HISS gives MgLaYAl in #216 a lowest zone-center optical phonon frequency (negative if imaginary) of 145.0 cm-1. SevenNet-l3i5+D3(BJ) (machine-learned potential) gives elemental fluorine (F) in #69 (at 3 gigapascals) a lowest zone-center optical phonon frequency (negative if imaginary) of 179.4 cm-1. r²SCAN+D3(BJ) gives ZrHf2SSe5 in #156 (with the lattice vectors of ZrPt2SSe5) a mean nearest-neighbour distance of 2.612 angstrom and an avg. NN distance at the Hf site (6 neighbors) of 2.606 angstrom. hybrid DFT (HSE06) gives BaAuIn3 in #107 a lowest zone-center optical phonon frequency (negative if imaginary) of 47.37 cm-1. r²SCAN+D3(BJ)-ATM predicts that carborundum (SiC) in #156 (+1.5% isotropic strain within the (11-20) plane) has a strain-induced change in total energy of 8.296 meV atom⁻¹ and an average in-plane stress (tensile positive) of 8.443 GPa. DFT (r2SCAN) gives Al2In2N2PAs in Cm a calculated density of 4.821 g/cm³, a mean nearest-neighbour distance of 2.119 angstrom, a lattice parameter a of 12.47 angstrom, a cell length b of 3.632 angstrom, a cell parameter along the c axis of 6.427 angstrom and a conventional-cell β of 98.94 °. PET-MAD-S 1.6+D3(BJ) (machine-learned potential) gives Zr2S3Se in C2/m an average volume per atom of 24 Å3/atom. Experimentally, unstrained ZnTe (zinc blende, F-43m) has a highest zone-centre phonon of 177 cm⁻¹ (single crystal, 300 K, off-resonance Raman). DFT (LDA) predicts that zinc telluride (ZnTe) in #216 ([001], [110] shear strain component = +6.75%) (remark: without LO-TO splitting) has an ω_max(Γ) of 194 cm-1. DFT (r2SCAN) predicts that AlBAs2 in #115 (-0.5% isotropic strain within the (001) plane) has an average volume per atom of 18 Å3/atom. vdW-DF-cx predicts that GeZr2TiO8 in Cmm2 (remark: doubtful: it includes the strain energy of another functional's geometry) has a formation enthalpy of -3.0 eV/atom. MS0 gives KH2PO3S in #8 a formation enthalpy of -1.6 eV/atom. DFT (r2SCAN) gives BaCu2HfS4 in #23 (uniaxial strain ε = +2.4% along [100]) a lattice parameter a of 6.298 angstrom, a cell length b of 7.431 angstrom, a cell parameter along the c axis of 8.283 angstrom, a calculated density of 4.893 g/cm³, a mean nearest-neighbour distance of 2.356 angstrom and a minimum first-shell distance around Hf of 2.408 angstrom.